hexagonal NW (P-6m2), +1.5% shear strain between [0001] and [1-100]
functional: HSE06
remark: without LO-TO splitting
maximum zone-center phonon frequency (no LO-TO splitting): 515 1/cm

C3Nb5Ti (R3)
functional: PBEsol
E_f: -0.6 eV per atom

chalcopyrite N2SnZn (I-42d), +2% uniaxial strain along [001], other dimensions held
functional: LDA
computed energy band gap: 0.0 eV

Nb2Ta3 (C2/m)
functional: PBEsol
frequency of the lowest Γ-point optical mode (negative values denote imaginary frequencies): 73.99 1/cm

AgCo2CuO4 (P-6m2)
functional: PET-OMat-S (machine-learned potential)
polycrystalline shear modulus in the Voigt-Reuss-Hill approximation: 55.23 GPa
polycrystalline Young's modulus (Hill): 148.4 GPa
single-crystal elastic constant C11: 251.7 GPa
single-crystal elastic constant C12: 76.90 GPa
single-crystal elastic constant C13: 95.80 GPa
single-crystal elastic constant C33: 432.4 GPa

monoclinic O4WZn, -1.2% uniaxial strain along [001]
functional: GW (G0W0@HSE06)
computed E_g^dir: 4.961 eV

3R-MoS2
functional: r²SCAN+rVV10
V/N: 18 A^3/atom
observed: volume = 17.73 Å³/atom (diffraction)

Ca2DyO3 (P-3m1)
functional: MACE-MPA-0 (machine-learned potential)
E_f: -3.0 eV per atom

CSi (P-6m2), -2% uniaxial strain along [0001]
functional: r²SCAN+rVV10
computed E_g^dir: 2.187 eV
observed: unstrained CSi (3C, F-43m): smallest direct gap = 6.0 eV (298 K)

Ga4N3As (P3m1), -3% uniaxial strain along [1-100]
functional: r²SCAN+SOC
V/N: 14 A^3/atom

AlInSb2 (P3m1)
functional: PBEsol
single-crystal elastic constant C33: 97.75 GPa
single-crystal elastic constant C44: 19.37 GPa
Poisson's ratio ν_H in the Hill approximation: 0.284
Vickers hardness predicted by an empirical model: 3.647 GPa
longitudinal sound velocity v_l (polycrystalline): 3.992 km/s
polycrystalline transverse sound velocity: 2.193 km/s

AsIn6N2P2Sb (P1)
functional: HSE06
V/N: 23 A^3/atom

CrCo3 (Pm-3m), on the lattice of CrPd3
functional: WC
density of states within about 0.4 eV of the Fermi energy: 1.934 states/eV per atom
spin polarization near E_F: -41.20 %
maximum local spin moment: 3.151 Bohr magnetons

Ba2AuBi (Fm-3m)
functional: LDA
V/N: 33 A^3/atom

BaHg3La2 (P4/mmm)
functional: PET-OMAD-S (machine-learned potential)
V/N: 30 A^3/atom

B3NP2 (P3m1)
functional: PET-OMat-S (machine-learned potential)
bulk modulus B: 188 GPa

Ge3O8Si (P-4)
functional: HSE06+BSE
binding energy E_bind of the lowest momentum-direct exciton: 1.390 eV
energy of the first bright exciton: 4.801 eV
refractive index at 589 nm including excitonic effects: 1.664

CsK3Se2 (P-4m2)
functional: PET-MAD-S 1.6 (machine-learned potential)
bulk modulus B: 16 GPa

I4Na2Pb (Cmmm), +2.4% biaxial strain in the (001) plane
functional: PBEsol
E(ε) − E(0): 2.638 meV atom⁻¹
mean in-plane stress σ_∥ (positive = tensile): 0.446 GPa

thortveitite (O7Sc2Si2), +2.4% biaxial strain in the (001) plane, other dimensions held
functional: PBEsol
frequency of the lowest Γ-point optical mode (negative values denote imaginary frequencies): 139.0 1/cm
average electronic part of the relative permittivity: 3.614
directionally averaged long-wavelength refractive index: 1.901
observed: unstrained O7Sc2Si2 (thortveitite, C2/m): refractive index = 1.793 (single crystal, at 589 nm, middle principal value)

AgIn (P63/mmc)
functional: PBEsol
computed energy band gap: 0.0 eV

GaIn4P2Sb3 (R3m), -1% biaxial strain in the (0001) plane
functional: HSE06
computed energy band gap: 0.0 eV

Al6NbTi (C2/m)
functional: AM05
density of states within about 0.2 eV of the Fermi energy: 0.331 states/eV per atom

Mg2SeTe (P4/mmm)
functional: BLYP+D3(BJ)
alloy formation enthalpy from the Fm-3m parent compounds MgSe and MgTe: 56.20 meV atom⁻¹